DFT results

We ran HSE06 on CdHgZn2Se2Te2 in Pmm2 and found that its theoretical band gap is 1.07 eV.
We ran SCAN on a (100)-oriented surface of ordered Sn0.5Ge0.5 in Pmm2, no. 25 (11.0-Å-thick slab passivated with hydrogen) and found that its theoretical band gap is 0.34 eV.
As measured, bulk Pd (Fm-3m) has a band gap of 0 eV (a metal, no gap). We ran revPBE on the (10-10) surface of hcp Pd in P63/mmc (18.8 Å film) and found that its theoretical band gap is 0.00 eV.
When HfO2 (monoclinic, P21/c) is measured, the band gap is 5.8 eV. When orthorhombic-I hafnium dioxide in Pbca, no. 61 is calculated with HSE06@PBE, the theoretical band gap is 5.88 eV.
As measured, bulk ZnTe (zincblende, F-43m) has a band gap of 2.3 eV. When a (110)-oriented surface of zinc telluride (ZnTe) in F-43m, no. 216 (thickness t = 6.6 Å) is calculated with HSE06@PBE, the theoretical band gap is 2.42 eV.
We ran HSE06@PBE on a (110)-oriented surface of antifluorite dilithium selenide (thickness t = 8.5 Å) and found that its theoretical band gap is 3.98 eV.
When Cd2TeSe in R3m is calculated with PBE0@PBE, the theoretical band gap is 1.65 eV.
We ran WC on ordered AlAs0.75P0.25 in P-43m, no. 215 and found that its theoretical band gap is 1.35 eV.
We ran PBE on Ni2In3 in P-3m1 and found that its theoretical band gap is 0.00 eV.
When GeSb2Se4 in R3m, no. 160 is calculated with rev-vdW-DF2, the theoretical band gap is 0.25 eV.
When SnPbBr4 in C2/m, no. 12 is calculated with rev-vdW-DF2, the theoretical band gap is 2.05 eV.
When AlGaScN3 in I4mm, no. 107 is calculated with LDA, the theoretical band gap is 0.71 eV.
When GaN (P63mc) is measured, the band gap is 3.5 eV (wurtzite). We ran GW (G0W0@PBE) on wurtzite GaN in P63mc and found that its theoretical band gap is 2.60 eV.
We ran mBJ on MgSn2Pb2Se3Te2 in Cm and found that its theoretical band gap is 0.78 eV.
When ScYN2 in P4/mmm, no. 123 is calculated with r²SCAN+rVV10, the theoretical band gap is 0.43 eV.
As measured, SiC (P63mc) has a band gap of 3.2 eV (2H). We ran HSE06@PBE on 2H-carborundum in P6_3mc, no. 186 and found that its theoretical band gap is 3.19 eV.
When NbLaBa2O6 in C2/m, no. 12 is calculated with PBE, the theoretical band gap is 3.13 eV.
We ran r2SCAN on ordered Zn0.5Cd0.5In2O4 in F-43m, no. 216 and found that its theoretical band gap is 1.68 eV.
We ran HSE06 on the (001) surface of NaAsF6 in Fm-3m (8.1 Å film) and found that its theoretical band gap is 7.72 eV.
We ran PBEsol on ordered Hf0.75Zr0.25PtGe in P-43m, no. 215 and found that its theoretical band gap is 1.16 eV.
Experiment gives ZnGeP2 (I-42d) a band gap of 2.05 eV (experimental pseudodirect gap quoted from Landolt-Börnstein). We ran HSE03 on chalcopyrite ZnGeP2 in I-42d and found that its theoretical band gap is 1.78 eV.
We ran HSE06@PBE on a sheet of HfSn2Se6 in C2/m (1 layer) and found that its theoretical band gap is 1.00 eV.
Experimentally, SnCsIBr2 (phase not stated) has an optical gap of 1.65 eV (Tauc plot). When SnCsIBr2 perovskite in P4/mmm, no. 123 is calculated with r2SCAN, the theoretical band gap is 0.47 eV.
We ran MS2 on ordered TiNiSi0.5Ge0.5 in Pmn2_1, no. 31 and found that its theoretical band gap is 0.00 eV.
In experiments on Mg0.5Zn0.5O (alloy), the band gap is 4.5 eV (film). When a (11-20)-oriented surface of ordered Mg0.5Zn0.5O in P3m1, no. 156 (thickness t = 4.9 Å) is calculated with HSE06@PBE, the theoretical band gap is 3.87 eV.
When a (010)-oriented surface of SnGeSi4 in Imm2, no. 44 (4.0-Å-thick slab passivated with hydrogen) is calculated with HSE06, the theoretical band gap is 2.31 eV.
We ran PBE on a (10-10)-oriented surface of InCsI2 in P-3m1, no. 164 (thickness t = 9.0 Å) and found that its theoretical band gap is 2.60 eV.
We ran PBEsol on the (100) surface of Ga5As2Sb3 in Imm2 (4.2 Å film) and found that its theoretical band gap is 1.10 eV.
When ZnSiSb2 in R3m, no. 160 is calculated with PBEsol, the theoretical band gap is 0.00 eV.
We ran HSE06@PBE on the (110) surface of beta-Y2Si2O7 in C2/m (5.4 Å film) and found that its theoretical band gap is 5.36 eV.
When a (11-20)-oriented surface of NiPtRu2 in P3m1, no. 156 (thickness t = 4.0 Å) is calculated with PBEsol, the theoretical band gap is 0.00 eV.
We ran r2SCAN on a (10-10)-oriented surface of Cu2Ag in P-3m1, no. 164 (thickness t = 9.3 Å) and found that its theoretical band gap is 0.00 eV.